DFT results

ordered Sc0.2Al0.4Ga0.4N (space group I-4m2, #119) (-0.5% equibiaxial strain in (001)) was studied in PBEsol, where its cell volume per atom equals 11.5 Å³/atom.
Within TM, Ga3Al5P7As (space group R3m) is found to have a mh* (harmonic average over directions) of 0.378 mₑ.
Within HSE06, Cr2GaNaO8 (space group C2/m, #12) (+2.4% equibiaxial strain in (100)) is found to have a calculated energy band gap of 3.66 eV.
ordered Ga0.2Al0.8N (space group I4/m, #87) (-4.5% [100] uniaxial strain) was studied in PBEsol, where its me* equals 0.40 mₑ.
Within r²SCAN, Pt2BaP (space group I41/amd, #141) is found to have a lattice parameter a of 5.249 Å, a unit-cell parameter c of 15.19 Å, a D_calc of 8.861 g/cc, a nearest-neighbor distance averaged over all atoms of 2.605 Å, a shortest center-to-vertex distance in the Ba coordination polyhedron of 3.495 Å and a maximum distance from Ba to its first-shell neighbors of 3.712 Å.
Ba2SrHf3O9 (space group P4/mmm) (at 6 GPa) was studied in GLLB-SC, where its calculated energy band gap equals 6.73 eV.
Within r²SCAN, Ir2ZrTiY (space group I-4m2, #119) is found to have a D_calc of 9.836 g/cc, a nearest-neighbor distance averaged over all atoms of 2.728 Å, a lattice parameter a of 4.362 Å, a unit-cell parameter c of 10.87 Å and an average Zr-site bond length (4 nearest neighbors) of 2.619 Å.
Experimentally, Mo2B (I4/mcm) has a volume of 12.15 Å³/atom (diffraction). Within r²SCAN, tetragonal Mo2B (space group I4/mcm) is found to have a cell volume per atom of 12.2 Å³/atom.
Within r²SCAN, a sheet of MoTe2 (both in-plane lattice constants changed by +1.6%) is found to have a density of states within about 0.2 eV of the Fermi energy of 0.141 states/eV per atom, a strain-induced change in total energy of 6.658 meV atom⁻¹ and a mean normal membrane stress (tension positive) of 1.839 N/m.
BaAuP (space group I-4m2) was studied in PBEsol, where its frequency of the lowest Γ-point optical mode (negative values denote imaginary frequencies) equals 52.11 cm⁻¹.
Within SevenNet-0 (machine-learned potential), AlB2 (space group P6/mmm, #191) (+1% [11-20] uniaxial strain) is found to have a strain-induced change in total energy of 0.813 meV atom⁻¹ and a σ (uniaxial, tension positive) of 3.070 GPa.
Within vdW-DF-C09, Sn3SeTe2 (space group P-3m1, #164) is found to have an E_f of -0.40 eV per atom.
Within r²SCAN, TiNi2Si3 (space group R3m) is found to have a D_calc of 5.063 g/cc, a nearest-neighbor distance averaged over all atoms of 2.343 Å, a lattice parameter a of 3.835 Å, a unit-cell parameter c of 19.28 Å and an average Ti-site bond length (10 nearest neighbors) of 2.606 Å.
As measured, Co2Np (Fd-3m) has a volume of 14.56 Å³/atom (diffraction). Co2Np (space group Fd-3m, #227) was studied in PET-OMat-S (machine-learned potential), where its cell volume per atom equals 13.7 Å³/atom.
When unstrained Sn2Ir (Fm-3m) is measured, the band gap is 0 eV (a metal, no gap). Within BLYP, Sn2Ir (space group Fm-3m, #225) (+0.8% equibiaxial strain in (001)) is found to have a calculated energy band gap of 0.00 eV.
Sc3GaO (space group Pmmm) was studied in HISS, where its cell volume per atom equals 16.8 Å³/atom.